Calculated properties

According to GGA-PBEsol, diamond-cubic Ge (Fd-3m) has a volume of 22.8 Å³ per atom. Experimentally, Ge (Fd-3m) has a volume of 22.63 Å³/atom (298 K, diffraction).